First-principles data

According to r²SCAN, PbSn(AsO4)2 in C2/m has a theoretical band-gap energy of 3.53 eV.
At the r²SCAN level, NaMnO₄ in No. 88 shows a theoretical band-gap energy of 1.74 eV.
According to optB86b-vdW, Mg₅Sb₂Te₂ in No. 166 has a theoretical band-gap energy of 0.25 eV.
According to HSE, Sr8H8I5Br3 in P4mm has a theoretical band-gap energy of 4.21 eV.
At the r2SCAN+rVV10 level, Pb₆Sn in No. 166 shows a theoretical band-gap energy of 0.00 eV.
At the r2SCAN+rVV10 level, CaTaO2N in Cc shows a theoretical band-gap energy of 1.73 eV. Experimentally, CaTaO2N (orthorhombic perovskite, Pnma) has a band gap of 2.47 eV (powder, UV-vis diffuse reflectance).
At the HSE level, SrLuMoH₇ in No. 156 shows a theoretical band-gap energy of 1.81 eV.
At the r²SCAN level, Pt₂MnAl in No. 225 shows a theoretical band-gap energy of 0.00 eV.
At the r2SCAN+rVV10 level, CsAgTeBr in No. 129 shows a theoretical band-gap energy of 0.00 eV.
At the r2SCAN+D3 level, Lu₂OH₂I₂ in No. 160 shows a theoretical band-gap energy of 2.48 eV.
At the HSE level, LiBaBr₃ in No. 40 shows a theoretical band-gap energy of 5.19 eV.
At the DD-r2SCANH level, Li₂Al₂SiS₆ in No. 43 shows a theoretical band-gap energy of 5.53 eV.
At the HSE level, monoclinic Ca₂Nb₂O₇ shows a theoretical band-gap energy of 4.59 eV. Experiment gives Ca2Nb2O7 (phase not stated) a band gap of 4.3 eV (powder).
At the DD-r2SCANH with spin-orbit coupling level, Cs₃Hg₂F₇ in No. 139 shows a theoretical band-gap energy of 5.25 eV.
According to HSE, AcSeI in P4/nmm has a theoretical band-gap energy of 3.08 eV.
At the r2SCAN+rVV10 level, Sb(SO4)Cl in P-1 shows a theoretical band-gap energy of 3.70 eV.